Compound; Space group; Case; Theory; Remark; Result; experiment
In2SeBrCl3; Fmm2; -; SCAN+rVV10; -; electron effective mass 0.73 m_e; -
MgAl₂Se₄; R-3m, rhombohedral; -; r2SCAN+D3(BJ); -; theoretical band gap 1.80 eV; -
Rb₂ZnCl₄; I4/mmm, tetragonal; -; r²SCAN; -; formation energy -1.89 eV/atom; -
Tl₃OCl; C2/m, monoclinic; -; r2SCAN+rVV10; -; "density 8.854 g/cm³; mean distance to the nearest neighbour 2.675 Å; lattice constant a 12.31 Å; lattice constant b 3.634 Å; lattice constant c 11.18 Å; β of the conventional cell 94.41 °"; -
TiPdSi; P-62m, hexagonal; -; PBEsol; -; "elastic constant C33 243.0 GPa; elastic constant C44 112.8 GPa; Poisson's ratio (Hill average) 0.291; longitudinal speed of sound in a polycrystal 6.559 km/s; transverse speed of sound in a polycrystal 3.563 km/s; elastic Debye temperature 485.4 K"; -
RbBrF2; P63/mmc; -; LDA; -; theoretical band gap 2.69 eV; -
ordered Sc₀.₄In₀.₄Al₀.₂N; R3m, rhombohedral; -; r²SCAN; without LO-TO splitting; highest zone-center phonon 679 cm-1; -
ordered HgSe₀.₈Te₀.₂; R-3m, rhombohedral; -; LDA; doubtful; density of states within about 0.2 eV of the Fermi level 0.460 states/eV per atom; -
tetragonal LaSeF; -; -; PET-MAD-S 1.6 (machine-learned potential); -; bulk modulus 81 GPa; -
VTa₂NbC₄; P4/mmm, tetragonal; -; HSE06; -; theoretical band gap 0.00 eV; -
AlGaTe3; Cc; -2% biaxial strain in the (100) plane; PET-OMat-S (machine-learned potential); without LO-TO splitting; highest zone-center phonon 329 cm-1; -
PdCu₇; Fm-3m, cubic; -; r²SCAN; -; resistivity at 300 K 2.4 μΩ cm; -
RbLiCdTe₂; I-4m2, tetragonal; -; PET-MAD-S 1.6+D3(BJ) (machine-learned potential); -; lowest optical phonon at the zone centre (negative if imaginary) 53.30 cm⁻¹; -
AuIn₄AlTe₈; P-42m, tetragonal; -; r²SCAN; -; volume 35.0 Å³/atom; -
ordered LiAlSi₀.₂₅Ge₀.₇₅; P-43m, cubic; -; PET-OMAD-S (machine-learned potential); -; "shear modulus (Hill average) 45.60 GPa; Young's modulus (Hill average) 108.7 GPa; highest zone-centre vibration of the computed cell 398.0 cm⁻¹; energy of mixing from LiAlGe and LiAlSi in the F-43m structure -0.124 meV/atom; Poisson's ratio (Hill average) 0.192; longitudinal speed of sound in a polycrystal 6.290 km/s"; -
1T-TiSe₂; -; strained +1.5% in shear between [1-100] and [0001]; rMS-RPBEl; -; theoretical band gap 0.00 eV; unstrained TiSe2 (P-3m1): band gap = 0.07 eV
CaIn₂O₄; Cmcm, orthorhombic; +1.5% biaxial (100) strain at constant perpendicular cell length; HSE06; -; "theoretical smallest direct gap 3.179 eV; energy relative to the unstrained cell 6.452 meV/atom; mean in-plane stress, positive in tension 5.286 GPa"; unstrained CaIn2O4 (orthorhombic, Pnma): band gap = 3.88 eV (powder, diffuse reflectance)
ScGa₂; P6/mmm, hexagonal; -; HSE12s; -; theoretical band gap 0.00 eV; -
NiSbSe; Pmn21; -; rev-vdW-DF2; -; formation energy -0.32 eV/atom; -
CsLiTeCl₆; P312, trigonal; P = 2 GPa; PBEsol; -; static dielectric constant 8.0; -
LaAuZn2Sn; I4mm; -; PBEsol; without LO-TO splitting; highest zone-center phonon 186 cm-1; -
AuIn3As2Te2; P-4m2; at 8 GPa; PBEsol; -; volume 27.0 Å³/atom; -
ordered SnS₀.₅Te₀.₅; R-3m, rhombohedral; -; r²SCAN; -; volume 28.2 Å³/atom; -
GaAlSSe₂; Cc, monoclinic; -4.5% biaxial (001) strain at constant perpendicular cell length; HSE06; -; "theoretical smallest direct gap 3.278 eV; energy relative to the unstrained cell 29.43 meV/atom; mean in-plane stress, positive in tension -4.958 GPa"; -